HfSn2SiO8 (Cmm2), -2.25% uniaxial strain along [010], other dimensions held by r²SCAN+rVV10 → calculated minimum direct band gap 2.744 eV
TiMoN2 (P-3m1, #164) by GGA-PBEsol → formation enthalpy -1.20 eV/atom
ordered Zr0.5Ti0.5S2 (P-3m1, #164), +2% (0001) biaxial strain by SevenNet-0+D3(BJ) (machine-learned potential) → lowest zone-center optical phonon frequency (negative if imaginary) 31.75 cm⁻¹
InAlN2 (P3m1), at 6 GPa by GGA-PBE → V/N 12.8 Å³ per atom
V2GeO4F2 (Pnma, #62) by PET-OMat-S (machine-learned potential) → V/N 12.1 Å³ per atom; vs experiment: volume 11.33 Å³/atom (diffraction)
Bi2Se2Te, sheet, both in-plane lattice constants changed by -0.75% by GGA-PBE → strain energy per atom 1.043 meV per atom, mean normal membrane stress (tension positive) -0.573 N/m
Li2Nb3S6Te (Amm2) by GGA-PBEsol → formation enthalpy -1.18 eV/atom
LiAs (P4/mmm, #123) by PET-OMAD-S (machine-learned potential) → V/N 15.7 Å³ per atom; vs experiment: LiAs (P21/c): volume 18.01 Å³/atom (diffraction)
InGaAl2S6 (Cm, #8) by LDA → formation enthalpy -0.88 eV/atom
Zr2NiCo3 (R-3m) by MACE-MPA-0 (machine-learned potential) → Hill-averaged shear modulus G_H 57.55 GPa, Hill-averaged Young's modulus 155.5 GPa, elastic tensor component C11 260.4 GPa, elastic tensor component C12 143.6 GPa, elastic tensor component C13 124.0 GPa, elastic tensor component C33 259.2 GPa
InGa3Se3S (P3m1, #156), P = 1.5 GPa by r²SCAN+D3(BJ) → a 3.739 angstrom, unit-cell edge length c 15.72 angstrom, D_calc 5.174 g/cm^3, ⟨d_NN⟩ 2.454 angstrom, shortest center-to-vertex distance in the In coordination polyhedron 2.578 angstrom, longest In bond length in the first coordination shell 2.593 angstrom
SnZrTi2O8 (Pmm2, #25), P = 3 GPa by GGA-PBEsol → V/N 10.3 Å³ per atom
ordered Zr0.5Ti0.5O2 (I-4m2, #119), +1.5% uniaxial strain parallel to [001] by GGA-PBE → lowest zone-center optical phonon frequency (negative if imaginary) -155.9 cm⁻¹
Sr2RuNbO6 (C2/m, #12) by GGA-PBE (remark: doubtful: it includes the strain energy of another functional's geometry) → formation enthalpy -2.40 eV/atom
NbTi2MoN4 (P4/mmm, #123), P = 8 GPa by GGA-PBEsol → V/N 9.6 Å³ per atom
Na2MnCl4 (Pbam), no spin by r²SCAN (remark: doubtful: it includes the strain energy of another functional's geometry) → total energy relative to the ferromagnetically initialized calculation 3515 meV per Mn atom
ordered Hf0.5Zr0.5N (Pmma, #51) by GGA-PBE → electronic density of states near the Fermi level (within about 0.4 eV) 0.248 states/eV per atom
GaAl5N6 (R3) by GW (G0W0 from PBE) → calculated bandgap 5.14 eV
GdFe4C4 (P42/n) by PBE+U → a 7.012 angstrom, unit-cell edge length c 3.587 angstrom
Ge11C (Cm, #8) by GGA-PBE → electronic density of states near the Fermi level (within about 0.4 eV) 0.083 states/eV per atom
ScAsSe2Te, sheet, on the lattice of ScSbSe2Te by GGA-PBE → calculated bandgap 0.35 eV
SnPbGe2Si16 (Pm, #6), +3% (001) biaxial strain by GFN1-xTB (tight binding) → strain energy per atom 16.92 meV per atom, ⟨σ_∥⟩ (tension positive) 3.662 GPa
LiPSe2 (Cc, #9) by PET-OMAD-S (machine-learned potential) → Hill-averaged shear modulus G_H 16.47 GPa, Hill-averaged Young's modulus 39.90 GPa, Poisson's ratio (Voigt–Reuss–Hill average) 0.212, polycrystalline longitudinal sound velocity 3.327 km/s, shear sound speed (polycrystalline) 2.012 km/s, Debye temperature from elastic constants 244.0 K
GeSe (Ibam, #72) by rev-vdW-DF2 → E − E_rocksalt 101.1 meV per atom
MgGeN2 (R3m, #160) by WC → V/N 12.3 Å³ per atom
Zr2FeBiTe2 (P-4m2), -3% biaxial strain in the (001) plane by MACE-MPA-0 (machine-learned potential) → strain energy per atom 18.96 meV per atom, ⟨σ_∥⟩ (tension positive) -4.512 GPa
Ga2SSe2 (P3m1, #156), P = 3 GPa by vdW-DF-cx → V/N 20.1 Å³ per atom
SrPbHf2O6 (P4/mmm, #123), constrained to the SrPbTi2O6 lattice by GGA-PBE (remark: doubtful) → direction-averaged hole mass m_h (harmonic mean) 1.697 m0
CsRbSiBrI5 (Imm2), +1.6% biaxial strain in the (001) plane by GGA-PBEsol → calculated minimum direct band gap 0.224 eV
CsAgF3 perovskite, +0.75% uniaxial strain parallel to [110] by GGA-PBE → a 6.577 angstrom, unit-cell edge length c 8.761 angstrom, D_calc 5.220 g/cm^3, ⟨d_NN⟩ 2.323 angstrom, shortest center-to-vertex distance in the Ag coordination polyhedron 2.087 angstrom, longest Ag bond length in the first coordination shell 2.224 angstrom; vs experiment: unstrained CsAgF3 (tetragonal distorted perovskite, I4/mcm): a = 6.489, c = 8.52 Å
TiNb3O8 (Immm, #71), -3% biaxial strain in (001), no Poisson relaxation by RPBE → electronic density of states near the Fermi level (within about 0.4 eV) 0.345 states/eV per atom
AgCu2Sn (F-43m, #216) by SevenNet-0 (machine-learned potential) → V/N 16.3 Å³ per atom